Simulation summary

Sn4GeS5Se5 (P3m1), -2% uniaxial strain along [11-20]
functional: PBE+D3(BJ)
average transverse strain: 0.710 %

rhombohedral Cr2Se3 (R-3)
functional: PBE
atomic volume: 20.5 Å³/atom
experiment: volume = 19.49 Å³/atom (diffraction)

LiWRu2 (No. 225)
functional: PBEsol
N(E) within ~0.2 eV of E_F: 0.714 states/eV per atom
avg. Fermi velocity v_F: 3.943 10⁵ m/s
isotropic shear modulus μ (Hill approximation): 97.84 GPa
E_VRH: 258.9 GPa
elastic modulus C11: 372.7 GPa
elastic modulus C12: 178.9 GPa

AgFeF4 (No. 65), uniaxial strain ∥ [100]: -0.5%
functional: PBE+U
largest atomic spin magnetic moment: 4.277 μB
strain energy: 0.118 meV atom⁻¹
uniaxial stress (tension positive): -0.426 GPa

TiCo2Al3 (P-3m1)
functional: PBE
E_f: -0.20 eV atom⁻¹

RuCoNi2Si8 (No. 8), uniaxial strain ∥ [100]: +3%
functional: PBEsol
longest Co–X distance (X = first-shell neighbor): 2.337 angstrom
average transverse strain: -0.854 %

Pb3ZrTi2O9 (No. 99)
functional: MACE-MPA-0 (machine-learned potential)
bulk modulus B: 63 GPa

L12 NiAu3 (Pm-3m)
functional: PBEsol
unit-cell edge length a: 3.948 angstrom
crystal density: 17.53 g/cc
average nearest-neighbor distance: 2.792 angstrom

CuMnSe2O6 (No. 14)
functional: PBE+U
theoretical E_g sampled on the k-grid (possibly larger than the full-zone gap, set to 0 when less than 0.1 eV): 0.25 eV

PtS2 (Pa-3)
functional: GFN1-xTB (tight binding)
atomic volume: 17.8 Å³/atom
experiment: PtS2 (P-3m1): volume = 18.26 Å³/atom (diffraction)

GaAl2PAs2 (No. 156), uniaxial strain ∥ [0001]: -1.5%
functional: LDA
m_e*: 0.08 m_e

ordered MoS0.5Se1.5 (No. 156), +1.5% biaxial strain parallel to (0001)
functional: GFN1-xTB (tight binding)
remark: doubtful: it relaxed to a cell whose proportions differ from the given one's by over 8%
theoretical lowest direct bandgap: 0.789 eV

AlCl3 (C2/m), -1% biaxial strain in the (001) plane
functional: PBE+D3(BJ)
theoretical E_g: 5.11 eV

ordered K0.75Rb0.25NaSe (No. 215)
functional: PET-OMat-S (machine-learned potential)
bulk modulus B: 20 GPa

OsRu3P8 (No. 12)
functional: PET-OMat-S (machine-learned potential)
atomic volume: 14.8 Å³/atom

copper cobalt tin sulfide (No. 42), uniaxial strain ∥ [010]: +2%
functional: PBEsol
largest atomic spin magnetic moment: 1.819 μB
strain energy: 1.850 meV atom⁻¹
uniaxial stress (tension positive): 1.693 GPa